DFT results

Fe6PtPd (P4/mmm); PET-OMat-S (machine-learned potential); second-order elastic constant C44: 69.32 GPa; VRH Poisson's ratio: 0.370; polycrystalline longitudinal elastic wave velocity vl: 4.109 km s⁻¹; transverse elastic wave velocity in the polycrystal: 1.864 km s⁻¹; Debye temperature (elastic): 266.2 K
AlBAs2 (Cm), +1.5% biaxial strain in the (001) plane; GGA-PBEsol; longest center-to-vertex distance in the As coordination polyhedron: 2.625 Å; strain perpendicular to the (001) plane: -0.953 %
rock-salt yttrium mononitride, +0.8% uniaxial strain along [110]; GW (G₀W₀@PBE); calculated minimum vertical band gap: 0.965 eV; vs measured: unstrained YN (Fm-3m): smallest direct gap = 1.45 eV (powder, optical absorption edge)
rhombohedral CrFe3Si4 (R3, no. 146); PET-OMat-S (machine-learned potential); mean atomic volume: 11.3 Å3/atom
MoSn2 (P6222); GGA-PBEsol; calculated minimum vertical band gap: 0.328 eV
tetragonal Sr2CrVO6 (P4/mmm, no. 123); GGA-PBEsol (remark: not the ground state); mean atomic volume: 11.0 Å3/atom
hexagonal niobium phosphide (NbP) (P-6m2, no. 187), -1.5% biaxial strain in the (10-10) plane; SCAN; density of states N(E) averaged over approximately EF ± 0.2 eV: 0.264 states/eV per atom; mean magnitude of the group velocity on the Fermi surface: 3.425 10⁵ m/s; strain energy: 8.616 meV/atom; average in-plane stress (tensile positive): -5.551 GPa
hexagonal ordered AlSe0.5S0.5 (P-6m2, no. 187), on the lattice of Ga2SeS; GW (G₀W₀@PBEsol); calculated Eg: 1.93 eV
VMo3N4 (P2/m), on the lattice of NbMo3N4; GGA-PBEsol; density of states N(E) averaged over approximately EF ± 0.2 eV: 0.560 states/eV per atom
monoclinic Fe7Co (C2/m, no. 12), +3% uniaxial strain along [001]; GGA-PBE; net spin moment: 2.33 μB per atom
SnSi3CGe3 (Cm), +2.4% uniaxial strain along [001]; PET-MAD-S 1.6 (machine-learned potential); strain energy: 5.126 meV/atom; uniaxial stress (+ tensile, − compressive): 3.438 GPa
monoclinic ordered Hg0.125Zn0.875Te (Pm, no. 6), +3% biaxial strain in the (010) plane; PET-OMat-S+D3(BJ) (machine-learned potential); mean atomic volume: 30.1 Å3/atom
L11 PtAg (R-3m); GGA-PBE; mean atomic volume: 16.4 Å3/atom
HfZrNb2O8 (P-4m2), +3% biaxial strain in the (001) plane, other dimensions held; GGA-PBEsol (remark: doubtful); density of states N(E) averaged over approximately EF ± 0.4 eV: 0.501 states/eV per atom
tetragonal ordered Sr0.5Ca0.5SnO3 (P4/mmm, no. 123); MACE-MPA-0 (machine-learned potential); frequency of the lowest Γ-point optical mode (negative values denote imaginary frequencies): -127.7 cm^-1
tetragonal ordered Sr0.5Ca0.5ZrO3 (P4/mmm, no. 123); GGA-PBE; ΔEf: -3.21 eV per atom
rhombohedral manganese(III) sulfide (Mn2S3) (R-3c, no. 167); revTPSS; net spin moment: 0.00 μB per atom
monoclinic Bi2FeAlO6 (C2/m, no. 12); LAK (remark: doubtful: it includes the strain energy of another functional's geometry); ΔEf: -1.73 eV per atom
In3GaSe4 (P3m1), -1% biaxial strain in the (0001) plane; PET-OMAD-S+D3(BJ) (machine-learned potential); strain energy: 1.520 meV/atom; average in-plane stress (tensile positive): -0.941 GPa
cubic Pt7Ag (Fm-3m, no. 225); PET-OMat-S (machine-learned potential); GH: 55.54 GPa; Hill-averaged Young's modulus: 153.9 GPa; second-order elastic constant C11: 268.6 GPa; second-order elastic constant C12: 201.5 GPa; second-order elastic constant C44: 77.79 GPa; VRH Poisson's ratio: 0.385
trigonal AgIn (P3m1, no. 156), +1.6% biaxial strain in the (0001) plane; DFT-LDA (remark: doubtful: the k-mesh, or the interpolation on it, may be too coarse); density of states N(E) averaged over approximately EF ± 0.2 eV: 0.349 states/eV per atom
omega-niobium metal; PET-OMat-S (machine-learned potential); frequency of the lowest Γ-point optical mode (negative values denote imaginary frequencies): -171.1 cm^-1
rhombohedral KS3Cl (R3m, no. 160); GGA-PBEsol; calculated minimum vertical band gap: 1.545 eV
orthorhombic ordered SrHf0.5Ti0.5O3 (Amm2, no. 38); MACE-MPA-0 (machine-learned potential); mean atomic volume: 13.4 Å3/atom